Simulation summary

At the PBE level, FeCo$_3$GeSi$_3$ (space group No. 146) shows a ρ of 7.137 g/cm3, an average nearest-neighbour interatomic distance of 2.322 Å, a cell length a of 6.336 Å, a c of 7.820 Å and a Fe-site bond length averaged over the 13 nearest neighbours of 2.570 Å. According to mBJ, beta-Si$_3$N$_4$ (+2.25% [0001] uniaxial strain) has a calculated band gap E$_g$ of 5.23 eV. When unstrained Si3N4 (amorphous) is measured, the band gap is 5.0 eV (approximate value). At the SCAN level, CoPtCu (space group No. 156) (in the CoNiCu lattice) shows a DOS near E$_F$ (about ±0.2 eV) of 0.661 states/eV per atom, a spin polarization around the Fermi energy of -63.13 % and a largest atomic spin magnetic moment of 1.818 μB. At the PBEsol level, BiFeO3 (space group R3m) shows a mean atomic volume of 11.6 Å³/atom. As measured, BiFeO3 (R3c) has a volume of 12.46 Å³/atom (298 K, diffraction). At the revPBE level, RuIr (space group No. 123) shows a mean atomic volume of 14.2 Å³/atom. At the MS2 level, a nanosheet of MoReS$_4$ (uniaxially strained in-plane by +1%, normal to a shortest lattice vector) shows a DOS near E$_F$ (about ±0.2 eV) of 0.546 states/eV per atom. At the TPSS level, CdHgSeTe (space group No. 25) (remark: doubtful: it includes the strain energy of another functional's geometry) shows a ΔE$_f$ of -0.31 eV/atom. At the rSCAN level, AuAg$_3$In$_3$Ga (space group No. 38) ((010) biaxial strain, ε = -2%) shows a DOS near E$_F$ (about ±0.2 eV) of 0.323 states/eV per atom. According to PBE+D3(BJ), BiSbSeTe$_2$ (space group No. 10) has a mean atomic volume of 30.8 Å³/atom. At the PBE level, PtCdPb (space group No. 111) shows a ΔE$_f$ of -0.21 eV/atom. According to LDA, anatase HfO2 (space group I41/amd) has a static dielectric constant κ of 12.4. In experiments on HfO2 (phase not stated), the static permittivity is 25 (298 K). At the PBEsol level, tetragonal LiInO$_2$ ((001) biaxial strain, ε = -2.4%) shows a mean atomic volume of 10.9 Å³/atom. At the GW (G₀W₀@PBEsol) level, MgZnO$_2$ (space group No. 26) (+1.6% [100] uniaxial strain) shows a calculated lowest direct bandgap of 3.785 eV. As measured, MgZnO2 (alloy, P63mc) has a band gap of 4.5 eV (film). At the PBEsol level, β-Ge3N4 (space group P63/m) shows a calculated band gap E$_g$ of 1.83 eV. At the PBE level, LiAgGeO$_3$ (space group No. 25) (-1% [001] uniaxial strain) shows a mean atomic volume of 13.9 Å³/atom. According to HSE06@PBE, WSeTe (space group No. 187) ((0001) biaxial strain, ε = +1%) has a calculated band gap E$_g$ of 0.93 eV.